First-principles data

compound; space group; system; functional; remark; E_form [eV per atom]; lab value
Bi2Sb2STe2Se3; Pm; -; PBE+D3(BJ); -; -0.3; -
TiZrC2; P4/mmm; -; MACE-MPA-0 (machine-learned potential); -; -0.8; -
Zn3S2Se; P3m1; -; PBE+D3(BJ); doubtful: it includes the strain energy of another functional's geometry; -0.8; -
Ge3Sn2Si3; Cm; -; SevenNet-l3i5 (machine-learned potential); -; 0.1; -
K2ReI4Cl2; I4/mmm; -; AM05; doubtful: it includes the strain energy of another functional's geometry; -0.8; -
Ge2CO2; I-4m2; -; PBEsol+D3(BJ); doubtful: it includes the strain energy of another functional's geometry; -0.7; -
Sn4SSe7; C2; -; r²SCAN; -; -0.4; -
Al2NiCo; Pmc21; -; GGA-PBEsol; -; -0.5; -
ReWSe4; Cm; nanosheet, 1 ML; r²SCAN; doubtful: it includes the strain energy of another functional's geometry; -0.4; -
Ta3NbC3; R3m; -; GGA-PBEsol; -; -0.6; -
TlCsCl3; Fm-3m; -; PBEsol+D3; doubtful: it includes the strain energy of another functional's geometry; -1.7; -
PrCdMg2; Fm-3m; -; MACE-MPA-0 (machine-learned potential); -; -0.2; -
CdI2-type SnSe2; -; -; SevenNet-0+D3(BJ) (machine-learned potential); -; -0.4; formation enthalpy -124.7 kJ/mol (298 K)
trigonal NbLiO3; -; -; GGA-PBE; doubtful: it includes the strain energy of another functional's geometry; -2.6; formation enthalpy -1365.2 kJ/mol (hexagonal, 298 K)
MnP-type PtGe; Pnma; -; r²SCAN; doubtful: it includes the strain energy of another functional's geometry; -0.5; formation enthalpy -91 kJ/mol, or -0.47 eV per atom (by direct synthesis calorimetry)
Ni2PtFe; Imma; -; MACE-MPA-0 (machine-learned potential); -; -0.1; -
YKOS; Pmm2; -; MACE-MPA-0 (machine-learned potential); -; -2.1; -
Ni2SiO4; Fd-3m; -; GGA-PBEsol; doubtful; -1.5; formation enthalpy -1390 kJ/mol (powder, 298.15 K)
Ga2TeSe; P-6m2; -; PET-OMat-S+D3(BJ) (machine-learned potential); -; -0.4; -
In5As4Sb; R3m; -; LDA; doubtful: it includes the strain energy of another functional's geometry; -0.2; -
ZnHg2Cd2S5; Imm2; -; GGA-PBEsol; -; -0.5; -
ZnSeO3; Pnma; -; SevenNet-0 (machine-learned potential); -; -1.1; ZnSeO3 (phase not stated): formation enthalpy -155.9 kcal/mol (298 K)
Sc2O3; R-3c; -; GGA-PBEsol; -; -3.6; Sc2O3 (Ia-3): formation enthalpy -1870 kJ/mol
Cu3Li; Pm-3m; -; GGA-PBE; -; 0.0; -
TiZr2HfSi3Ge; Pm; -; PET-OMAD-S (machine-learned potential); -; -0.9; -
Re4Y2SiGeC2; Amm2; -; revPBE; -; -0.4; -
BiSb3Se2Te4; R3m; -; LAK; doubtful: it includes the strain energy of another functional's geometry; -0.1; -
Ga2In5Al3As4Sb6; Pm; -; GGA-PBEsol; -; -0.1; -
SnTiGeSiO8; P1; -; LDA; doubtful: it includes the strain energy of another functional's geometry; -2.4; -
AlAg4; R-3m; -; GGA-PBEsol; -; 0.0; -
Al2Sc3YN6; C2; -; GGA-PBE; -; -1.5; -
monoclinic Ga2Se3; -; -; PET-OMat-S (machine-learned potential); -; -0.6; Ga2Se3 (phase not stated): formation enthalpy -406 kJ/mol